Calculated properties

With LDA, we obtain for the (0 0 1) SnGeO4 surface (space group P2_1/c) (thickness t = 5.1 Å) an electron affinity (EA) of 6.62 eV. With PBE, we obtain for a neutral Se vacancy in a sheet of SnSe2 (36-atom cell, Sn-rich) a formation energy E_f of 0.59 eV. Calculations on a P_S center in a sheet of molybdenum sulfide (MoS2) (1-in-24 replacement) with PBEsol yield an a-axis lattice constant of 3.150 Å, a distance between the outermost atomic planes of 3.114 Å, an average distance from the dopant site to its 3 nearest neighbors of 2.379 Å and an areal strain based on area per atom of 0.664 %. As measured, undoped CdS (P63mc) has a band gap of 2.42 eV. With B3LYP, we obtain for a Zn_Cd center in cadmium sulfide (CdS) (space group P-3m1) (1-in-18 replacement) a theoretical largest spacing between adjacent energy levels near the Fermi level of 2.010 eV and a theoretical E_LUMO − E_HOMO of 2.010 eV. With PBEsol, we obtain for the (100) surface of Ca4Bi2O (space group I4/mmm) (4.7 Å film) a surface energy γ of 0.73 J/m2. With PBE, we obtain for a Nb_Ti center (site 3 of 3) in titanium chromium aluminum carbide (Ti3Cr3Al2C4) (space group P3m1) (with 16.7% niobium) a near-Fermi-level density of states (DOS, window half-width ≈ 0.4 eV) of 0.628 states/eV per atom, an electron spin polarization in an energy window around E_F of 28.96 %, a total spin moment m_s of the cell of 6.434 μB and a max. atomic spin moment m_s of 1.486 μB. Calculations on the (1 1 1) Cu3Au-type TiPt3 surface (thickness t = 9.0 Å) with PBE (remark: doubtful: it includes the strain energy of another functional's geometry) yield a surface energy γ of 1.61 J/m2. With r²SCAN, we obtain for the (1 1 0) Ge2N2O surface (space group Cmc2_1) (thickness t = 19.7 Å) an ionization potential of 6.82 eV. Calculations on a Ga_Cd center in CaCdSSe (space group Pmm2) (with 25% gallium) with HSE06 yield a theoretical largest spacing between adjacent energy levels near the Fermi level of 1.737 eV and a theoretical E_LUMO − E_HOMO of 0.000 eV. Calculations on pyrite-type FeTe2 (space group Pa-3) with LDA yield a near-Fermi-level density of states (DOS, window half-width ≈ 0.4 eV) of 0.399 states/eV per atom. Calculations on the (11-20) GaAlNAs surface (space group P3m1) (thickness t = 5.3 Å) with LDA yield an ionization potential of 5.15 eV. Calculations on the (1 1 0) Si3Ge2C3 surface (space group Fmm2) (thickness t = 9.5 Å) with PBE yield an electron affinity (EA) of 4.67 eV. With LAK, we obtain for Fe9In2GeC3 (space group P-3m1) a magnetization M of 1.26 μ_B/atom. In the lab, GaTe (C2/m) shows a band gap of 1.67 eV (nanostructure, 4 layers, room-temperature photoluminescence peak). With rev-vdW-DF2, we obtain for a two-dimensional (2D) nanosheet of ε-GaTe (3-layer-thick film) a theoretical band gap of 0.68 eV. Calculations on CdHg3SeSTe2 (space group Cm) with r2SCAN0 yield a theoretical band gap of 1.02 eV. Calculations on a neutral H_i center in beta-tin Si (space group I4_1/amd) (supercell size: 32 atoms, reference: pure elements) with LDA (remark: doubtful: it includes the strain energy of another functional's geometry) yield a formation energy E_f of 0.47 eV.